DFT results

HCN (Imm2); optB86b-vdW; cell volume per atom: 13 Å^3/atom
zircon-type LuO4P (I4_1/amd), temperature: 300; Boltzmann equation in r²SCAN; isotropic average of the lattice thermal conductivity at 300 K at the r2SCAN level: 15.6 W/(m·K); lowest principal lattice thermal conductivity at 300 K from the phonon Boltzmann equation with r2SCAN force constants: 14.17 W/(m·K); ratio of maximum to minimum directional lattice thermal conductivity at 300 K from the Boltzmann transport equation with the r2SCAN functional: 1.30; average relative linewidth ⟨Γ/ω⟩ at 300 K from the r2SCAN phonon Boltzmann equation: 1.1 %; relative coherence contribution to the lattice thermal conductivity at 300 K (BTE, r2SCAN): 2 % [observed: thermal conductivity = 11.97 W/(m K) (polycrystal, 98% dense, 293 K, from thermal diffusivity and specific heat)]
KLi2BAs2 (I4/mmm); r²SCAN+rVV10; density ρ: 2.68 g/cm3; energy above the convex hull of competing phases: 113 meV/atom; cohesive energy: 3.26 eV atom⁻¹
BaHf4Se8 (R-3m); r²SCAN; formation energy from the elements: -1.7 eV atom⁻¹
In5Li2 (P4/mmm); r²SCAN; cell volume per atom: 23 Å^3/atom
In2LiMg3 (P4/mmm); r²SCAN; resistivity ρ at 300 K: 8 μΩ cm
LuNbB4 (P6/mmm); r²SCAN; cell volume per atom: 10 Å^3/atom
InNa3O5Si (Pna2_1); r²SCAN; density ρ: 3.48 g/cm3; energy above the convex hull of competing phases: 63 meV/atom; cohesive energy: 4.67 eV atom⁻¹
AuRhS2 (R-3m); r²SCAN; cell volume per atom: 19 Å^3/atom
CaPd2Al3 (P6/mmm); r²SCAN+rVV10; net magnetic moment μ: 0.0 μB per atom
Li4TaAs3 (Ibca); HSE; theoretical energy gap: 1.5 eV
AsLiMn (P4/nmm); HSE; theoretical energy gap: 1.4 eV